Simulation summary

## tetragonal Sr2Ca2As2S in I4/mmm
DFT (r2SCAN) results
effective mass of electrons: 0.34 m₀

## TaW2MoN4 in Pmm2
vdW-DF2 results
E_form: -0.33 eV atom⁻¹

## hexagonal BaIn5 in P6/mmm
DFT-PBEsol results
average volume per atom: 28.2 A^3/atom

## hexagonal KGeSb in P6_3mc
DFT-PBEsol results
E_form: -0.25 eV atom⁻¹

## trigonal Sr2TeCl2 in P-3m1
HSE06+BSE results
n at 589 nm including e–h interaction: 2.252

## monoclinic In3Al2As2NP2 in Cm
DFT-PBEsol results
average volume per atom: 21.7 A^3/atom

## 2H-TaSe2 in P63/mmc, +0.8% uniaxial strain along [1-100]
DFT (LDA) results
average DOS within approximately ±0.2 eV of the Fermi level: 0.842 states/eV per atom

## monoclinic Mg4AsPN6 in Cm
LAK results
remark: doubtful: it includes the strain energy of another functional's geometry
E_form: -0.91 eV atom⁻¹

## Cu2Ga2Sn in P-3m1
hybrid DFT (HSE06) results
E_form: 0.06 eV atom⁻¹

## Mg2Si in Fm-3m, +1.5% biaxial strain in the (110) plane
hybrid DFT (HSE06) results
remark: without LO-TO splitting
highest phonon wavenumber at q = 0 (without LO–TO splitting): 281 cm⁻¹
experiment: unstrained Mg2Si (Fm-3m): highest zone-centre phonon = 266.9 cm⁻¹ (300 K, infrared-active TO mode)

## rhombohedral Ge3Pb3C2 in R3m
DFT (r2SCAN) results
E_form: 0.55 eV atom⁻¹

## rhombohedral InGa3BSb5 in R3m
r²SCAN+SOC results
average DOS within approximately ±0.2 eV of the Fermi level: 0.042 states/eV per atom

## cubic Ca3PBr3 in Pm-3m
DD-r²SCANH results
theoretical smallest valence-to-conduction band gap at the same k-point: 3.171 eV

## trigonal Mg2Zn2SSe3 in P3m1
hybrid DFT (HSE06) results
E_form: -1.14 eV atom⁻¹

## CaCu4P2 in R-3m
HSE12 results
theoretical bandgap energy: 0.00 eV

## tetragonal Lu4Si3GeS4 in I-42m
MACE-MPA-0 (machine-learned potential) results
polycrystalline shear modulus in the Voigt-Reuss-Hill approximation: 64.50 GPa
polycrystalline Young's modulus (Hill): 161.5 GPa
highest Γ-point phonon frequency of the simulation cell: 290.5 cm⁻¹
alloy formation enthalpy from the P4/nmm parent compounds LuGeS and LuSiS: 0.101 meV/atom
VRH Poisson's ratio: 0.252
polycrystalline longitudinal sound velocity: 5.176 km/s